Calculated properties

HSE06 hybrid DFT predicts that InGa3Sb2As2 (space group Pm) (remark: doubtful: the gap is so narrow that the bands may be inverted) has a mean electron mass of 0.03 electron masses.
r2SCAN meta-GGA gives RuPt (space group P4/nmm) (remark: without LO-TO splitting) a top optical phonon of 241 cm⁻¹.
r²SCAN+rVV10 predicts that ordered K2S0.5Se0.5 (space group C2/m) (on the lattice of Tl4SSe) (remark: without LO-TO splitting) has a top optical phonon of 255 cm⁻¹.
r2SCAN meta-GGA predicts that CsAgSnCl6 (space group P312) (+4.5% shear strain between [11-20] and [1-100]) has a mean distance to the nearest neighbour of 2.597 Å, a shortest distance from Ag to its first shell of neighbours of 2.722 Å and a longest distance from Ag to its first shell of neighbours of 2.790 Å.
DD-r²SCANH gives Mg3In2O6 (space group R3m) a calculated smallest direct gap of 4.464 eV.
DFT (PBEsol) predicts that RbKPdCl4 (space group Pmmm) has a volume of 30 Å³ per atom.
PBEsol+DMFT gives NbSnS2Se2 (space group P-6m2) (at 2 GPa) a largest lasting moment of a d shell in the paramagnet of 0.257 μB, a largest instantaneous moment of a d shell of 1.699 μB and a mass enhancement of the quasiparticles of 1.133.
DFT (PBEsol) predicts that Ca2Mg2Au4AlGa (space group C222) (-1.5% biaxial strain in the (010) plane) has a lowest optical phonon at the zone centre (negative if imaginary) of 37.43 cm⁻¹.
PBE0+SOC gives Mg2CdHgZnS5 (space group Cm) a volume of 23 Å³ per atom.
r2SCAN meta-GGA predicts that Re2SSeTe2 (space group P3m1) (remark: doubtful) has a spin polarisation near the Fermi level of 48.31 %.
PET-OMat-S (machine-learned potential) gives Zn2TiSe2S2 (space group Fmm2) an energy of formation of -0.8 eV per atom.
MACE-MPA-0 (machine-learned potential) predicts that CdAgPO4 (space group I-4) has a shear modulus (Hill average) of 10.06 GPa, a Young's modulus (Hill average) of 28.37 GPa, an elastic constant C11 of 77.94 GPa, an elastic constant C12 of 52.77 GPa, an elastic constant C13 of 49.07 GPa and an elastic constant C33 of 48.28 GPa.
DFT (PBEsol) gives Sc4CS2 (space group Cmmm) (on the lattice of Y4CS2) a resistivity at 300 K of 70 μΩ cm.
DFT-LDA predicts that Zn2CdHgS3Se (space group Pm) (+2.4% biaxial strain in the (001) plane, other dimensions held) has a calculated smallest direct gap of 0.262 eV.
DFT (PBEsol) predicts that Sr2SnSe3 (space group P-3m1) has a lowest optical phonon at the zone centre (negative if imaginary) of 49.66 cm⁻¹, a mean lattice thermal conductivity at 300 K of 2.042 W/(m K), a lattice thermal conductivity across the c axis at 300 K of 2.020 W/(m K), a lattice thermal conductivity along the c axis at 300 K of 2.086 W/(m K) and a mean lattice thermal conductivity at 300 K with a single isotope of each element of 2.061 W/(m K).
vdW-DF3-opt1 predicts that ordered Hf2In0.5Ga0.5 (space group C2/m) has a density of states within about 0.2 eV of the Fermi level of 0.600 states/eV per atom.
GLLB-SC gives MgCdSi2P4 (space group I-4) a calculated band gap of 2.6 eV.
DFT-LDA predicts that TiTaNi2Al4 (space group Pmm2) (-3% uniaxial strain along [001], other dimensions held) has a calculated band gap of 0.0 eV.
M08-SO predicts that LiMgH3 (space group R3c) (+2.25% shear strain between [11-20] and [1-100]) has a calculated smallest direct gap of 8.005 eV.
r²SCAN+D3(BJ) predicts that ordered GaSe0.5S0.5 (space group P1) has a calculated band gap of 1.7 eV.
r²SCAN+rVV10 predicts that ZrFe5 (space group F-43m) has a net moment of 1.9 μB per atom.
r2SCAN meta-GGA predicts that D019 Fe3Ga (+1.6% biaxial strain in the (10-10) plane) (remark: without LO-TO splitting) has a top optical phonon of 298 cm⁻¹.
HSE06 hybrid DFT gives SrFeCoSi2 (space group I-4m2) (+2.25% biaxial strain in the (001) plane, other dimensions held) a density of states within about 0.2 eV of the Fermi level of 0.289 states/eV per atom, an energy relative to the unstrained cell of 15.22 meV/atom and a mean in-plane stress, positive in tension of 6.218 GPa.
DFT (PBEsol) gives LaNbS4 (space group I41/a) a volume of 24 Å³ per atom.
MACE-MPA-0+D3(BJ) (machine-learned potential) gives Ba3SiO5 (space group P-43m) a shear modulus (Hill average) of 31.93 GPa, a Young's modulus (Hill average) of 83.79 GPa, an elastic constant C11 of 106.9 GPa, an elastic constant C12 of 57.99 GPa, an elastic constant C44 of 38.20 GPa and a Poisson's ratio (Hill average) of 0.312.
WC predicts that WO3 (space group Pbcm) has a volume of 14 Å³ per atom. As measured, WO3 (P21/c) has a volume of 13.22 Å³/atom (diffraction).
r2SCAN meta-GGA gives CuHg2AlTe4 (space group I-4) a lowest optical phonon at the zone centre (negative if imaginary) of 27.98 cm⁻¹ and a lattice thermal conductivity across the c axis at 300 K of 1.327 W/(m K).
DFT-LDA predicts that CaAu2Si2 (space group I4/mmm) has a calculated band gap of 0.0 eV.
r2SCAN meta-GGA gives BiSbOSe2 (space group Cmc21) (remark: doubtful) a mean electronic relative permittivity of 13.78 and a long-wavelength refractive index (mean over directions) of 3.712.
PET-OMAD-S (machine-learned potential) gives CuSi2P3 (space group Imm2) (-1% biaxial strain in the (100) plane) a volume of 17 Å³ per atom.
r²SCAN50 predicts that PbCd4SeTe4 (space group R3m) has a calculated smallest direct gap of 3.275 eV.
DFT (PBEsol) gives NbNi2Si2 (space group P4/mbm) a density of states within about 0.2 eV of the Fermi level of 0.613 states/eV per atom, a shear modulus (Hill average) of 90.89 GPa, a Young's modulus (Hill average) of 238.0 GPa, an elastic constant C11 of 387.7 GPa, an elastic constant C12 of 140.2 GPa and an elastic constant C13 of 121.0 GPa.